Computed values

[SevenNet-0 (machine-learned potential)] Zr2CrMn2Fe (No. 12): cell volume per atom = 14.6 Å^3/atom
[BEEF-vdW] Zr2TiTe6 (No. 164): cell volume per atom = 30.7 Å^3/atom
[DFT (LDA)] Sc2Al3Ge (No. 166): cell volume per atom = 16.7 Å^3/atom
[r²SCAN+rVV10] rhombohedral BaTiO3 (R3m), +2.4% biaxial strain in the (0001) plane: cell volume per atom = 13.4 Å^3/atom [measured: unstrained BaTiO3 (R3m): volume = 12.84 Å³/atom (diffraction)]
[PET-OMat-S (machine-learned potential)] GeC (germanium carbide) (No. 187): cell volume per atom = 11.4 Å^3/atom
[r²SCAN+rVV10] MnAl2Te4 (No. 121): cell volume per atom = 31.2 Å^3/atom
[r²SCAN+rVV10+SOC] CsPb2F5 (I4/mmm): cell volume per atom = 18.5 Å^3/atom
[DFT-HSE06] Pd2InGa (No. 65): cell volume per atom = 16.0 Å^3/atom
[PET-MAD-S 1.6 (machine-learned potential)] Rb2InBiI6 (R-3), -3.6% biaxial strain in the (11-20) plane: cell volume per atom = 45.7 Å^3/atom
[GFN1-xTB (tight binding)] zinc-blende aluminum arsenide, ε_biax = -1.5% in the (001) plane: cell volume per atom = 21.4 Å^3/atom [measured: unstrained AlAs (F-43m): volume = 22.67 Å³/atom (diffraction)]
[optB88-vdW] Ti2W7 (P-3m1): cell volume per atom = 16.0 Å^3/atom
[Stillinger-Weber (force field)] Hg4SSe3 (No. 160): cell volume per atom = 27.3 Å^3/atom
[DFT-r2SCAN] FrGe2F5 (No. 139): cell volume per atom = 17.2 Å^3/atom
[DFT-PBEsol] beta-bismuth tetratitanate, -0.5% [010] uniaxial strain: cell volume per atom = 12.1 Å^3/atom [measured: unstrained Bi2Ti4O11 (C2/m): volume = 12.24 Å³/atom (diffraction)]
[DFT-PBEsol] SrRu2Si2 (No. 139): cell volume per atom = 17.7 Å^3/atom
[DFT-PBEsol] Sc6AgAuIn4 (No. 139): cell volume per atom = 20.8 Å^3/atom
[DFT-PBEsol] Ga3AlAs2Bi2 (Pmm2): cell volume per atom = 27.0 Å^3/atom
[PET-MAD-S 1.6 (machine-learned potential)] CsKScInCl6 (No. 146): cell volume per atom = 32.0 Å^3/atom
[DFT-PBEsol] Ti2AgAl3 (No. 65), ε_biax = -0.75% in the (010) plane: cell volume per atom = 15.6 Å^3/atom
[DFT-r2SCAN] Cu2InGaSe2S2 (No. 42), -2.25% [010] uniaxial strain: cell volume per atom = 21.2 Å^3/atom
[HSE06+D3(BJ)] CdPSe3 (No. 148): cell volume per atom = 23.4 Å^3/atom
[PET-OMat-S (machine-learned potential)] LT-TiPtGe, under 6 GPa: cell volume per atom = 17.3 Å^3/atom
[DFT-PBEsol] K2AlF6 (No. 164): cell volume per atom = 13.9 Å^3/atom
[DFT-r2SCAN] TaNbAu10 (No. 12): cell volume per atom = 17.6 Å^3/atom